Computed values

formula & symmetry & case & experimental value & theory & remark & result \\
\hline
NiCu3Mg2 & P-3m1 & - & - & MS2 & - & average DOS within approximately ±0.2 eV of the Fermi level 0.532 states/eV per atom \\
trigonal SbS & P-3m1, No. 164 & - & - & rVV10 & - & lowest zone-centre optic mode frequency (negative when imaginary) 17.24 cm-1 \\
C49 TiSi2 & Cmcm, No. 63 & - & - & DFT-HSE06 & - & average DOS within approximately ±0.2 eV of the Fermi level 0.193 states/eV per atom \\
tetragonal Sr3PbSe4 & P4/mmm, No. 123 & (001) plane strained biaxially by +0.5% & - & TASK & - & computed band gap 2.3 eV \\
monoclinic InAl3SbAs3 & Pm, No. 6 & constrained to the InGa3SbAs3 lattice & - & DFT-r2SCAN & without LO-TO splitting & highest-frequency Γ mode without LO–TO splitting 357 cm-1 \\
monoclinic Si5Ge3 & Cm, No. 8 & - & - & PET-MAD-S 1.6 (machine-learned potential) & - & volume per atom 21 Å³ per atom \\
hexagonal TiPtAl & P63/mmc, No. 194 & uniaxially strained by +2.4% along [11-20] & - & DFT-HSE06 & without LO-TO splitting & highest-frequency Γ mode without LO–TO splitting 342 cm-1 \\
monoclinic Y3N2 & C2/m, No. 12 & - & - & rMS-RPBEl & - & volume per atom 19 Å³ per atom \\
L12 CrNi3 & Pm-3m & +2% uniaxial strain along [001], other dimensions held & - & DFT-HSE06 & - & computed band gap 0.0 eV \\
CdZnS2 & Pmn21 & on the lattice of HgZnS2 & - & DFT-HSE06 & without LO-TO splitting & highest-frequency Γ mode without LO–TO splitting 315 cm-1 \\
tetragonal RbLiCdS2 & I-4m2, No. 119 & - & - & PBEsol on HSE06 bands with spin–orbit coupling & - & spherically averaged electron mobility μ_n (300 K) 81.52 cm²/Vs; electron mobility in the ab plane at 300 K 85.22 cm²/Vs; electron mobility μ_e in the c direction at 300 K 74.14 cm²/Vs \\
RbInAsH & P3m1 & - & - & optPBE-vdW & doubtful & harmonic average of the effective mass of holes over crystal directions 0.177 m₀ \\
orthorhombic Sc3InN4 & Pmmm, No. 47 & +2.4% biaxial (010) strain at constant perpendicular cell length & - & optB88-vdW & - & computed minimum vertical band gap 0.731 eV \\
Ru & - & uniaxially strained by +1.5% along [11-20] & - & DFT-r2SCAN & without LO-TO splitting & highest-frequency Γ mode without LO–TO splitting 259 cm-1 \\
Pd6Ge2S & P-62m & - & - & DFT-r2SCAN & doubtful & c lattice constant 3.292 Å \\
cubic Mn2CoSn & F-43m, No. 216 & (111) plane strained biaxially by +2% & unstrained Mn2CoSn (F-43m): saturation moment per atom 0.745 μB (polycrystal, 5 K, SQUID) & MS-PBEl & doubtful: the run may have ended in a false, metastable or unconverged electronic or spin state & net magnetic moment μ 2.2 μB/atom \\
Sr2IrBiO6 & P-1 & - & - & DFT-HSE06 & not the ground state; doubtful & volume per atom 14 Å³ per atom \\
rhombohedral Li4CaAs2 & R-3m, No. 166 & - & - & DFT-PBEsol & - & θ_D from the mean sound velocity 440.9 K \\
Sc3Ni2Zn & P4/mmm & +1.2% biaxial strain in the (100) plane & - & PET-OMat-S (machine-learned potential) & - & elastic strain energy 1.925 meV atom⁻¹; average in-plane normal stress (+ tensile, − compressive) 1.497 GPa \\
cubic RhIr7 & Fm-3m, No. 225 & - & - & DFT-HSE06 & - & incompressibility 386 GPa \\
orthorhombic HfSn2GeO8 & Pmmm, No. 47 & - & - & DFT-PBEsol & - & effective mass of electrons 0.24 m₀ \\
cubic CaPdF6 & Fm-3m, No. 225 & (111) plane strained biaxially by +2% & - & LC-ωPBE & - & computed minimum vertical band gap 10.17 eV \\
rhombohedral SrTe2O6 & R3, No. 146 & - & - & MACE-MPA-0+D3(BJ) (machine-learned potential) & - & G_VRH 13.52 GPa; Hill Young's modulus E_H 37.31 GPa; second-order elastic constant C11 74.87 GPa; second-order elastic constant C12 62.80 GPa; second-order elastic constant C13 25.62 GPa; second-order elastic constant C33 88.56 GPa \\
cubic MgZn3Te4 & P-43m, No. 215 & - & - & DFT (LDA) & doubtful: it includes the strain energy of another functional's geometry & heat of formation -0.5 eV per atom \\